Computed values

We ran GGA-PBEsol on NbW3 [P4/mmm] (+1.5% shear strain between [100] and [001]) and found that its avg. NN distance rNN is 2.731 Å, its minimum distance from W to its nearest neighbors is 2.731 Å and its longest W bond length in the first coordination shell is 2.770 Å. When LiSnBi [F-43m, no. 216] is calculated with GGA-PBEsol, the volume is 30.8 Å3/atom. When InYAl2N4 [P-42m, no. 111] is calculated with GGA-PBE, the lowest optical phonon frequency at Γ (imaginary shown as negative) is 134.3 cm⁻¹. We ran PET-OMat-S (machine-learned potential) on Cu2GaAlTe4 [I-4] (+1% biaxial strain in the (001) plane) and found that its volume is 28.3 Å3/atom. We ran rigid-ion Morse (force field) on MgZn5O6 [R3, no. 146] and found that its lowest optical phonon frequency at Γ (imaginary shown as negative) is 115.2 cm⁻¹. We ran GGA-PBEsol on Ge2SbGaTe5 [P3m1, no. 156] (pressure: 1 GPa) and found that its electronic density of states near the Fermi level (within about 0.2 eV) is 0.285 states/eV per atom. When Fe2CoPd [P4/mmm, no. 123] (biaxial ε∥ = -3.6%, (001) plane) is calculated with RPBE, the magnetic moment per atom is 1.89 μ_B/atom. When KLiTa2O6 [R32] (at 4 GPa) is calculated with GGA-PBEsol, the unit-cell parameter a is 5.428 Å, the unit-cell edge length c is 13.66 Å, the ρ is 7.202 g/cm^3, the avg. NN distance rNN is 2.049 Å, the minimum distance from Ta to its nearest neighbors is 1.959 Å and the longest Ta bond length in the first coordination shell is 1.991 Å. We ran PBE0 on Pb3HfTi2O9 [Cm] and found that its calculated smallest direct gap is 4.503 eV. When antifluorite K2O is calculated with GGA-PBE, the lowest optical phonon frequency at Γ (imaginary shown as negative) is 149.6 cm⁻¹, the orientationally averaged electronic relative permittivity εr,∞ is 3.184, the isotropically averaged refractive index n(λ → ∞) is 1.784 and the optical birefringence (extraordinary minus ordinary) is 0.000. In the lab, YH2 (Fm-3m) shows a volume of 11.71 Å³/atom (diffraction). When fluorite-type YH2 is calculated with optB88-vdW, the volume is 11.5 Å3/atom. Measurements on AlAs (F-43m) find a volume of 22.67 Å³/atom (diffraction). When cubic AlAs is calculated with GGA-PBE, the volume is 23.6 Å3/atom. We ran PET-OMat-S (machine-learned potential) on GaAl2AsSb2 [P3m1, no. 156] and found that its lowest optical phonon frequency at Γ (imaginary shown as negative) is 43.48 cm⁻¹. We ran GGA-PBE on Be12Mn [I4/mmm, no. 139] (using the Be12Ti cell parameters) and found that its electronic density of states near the Fermi level (within about 0.4 eV) is 0.197 states/eV per atom, its spin polarization around the Fermi energy is -20.74 % and its largest atomic spin magnetic moment is 2.023 μ_B. We ran GFN1-xTB (tight binding) on Ga4N3P [P3m1] (-1.5% biaxial strain in the (10-10) plane) and found that its energy difference ΔE with respect to the unstrained lattice is 3.607 meV per atom and its average in-plane stress (tensile positive) is -2.508 GPa. In the lab, LiCl (NaCl structure, Fm-3m) at ambient pressure shows a band gap of 9.5 eV (approximate value). We ran GW (G0W0 from PBE) on B1 LiCl (pressure: 3 GPa) and found that its calculated bandgap is 9.53 eV.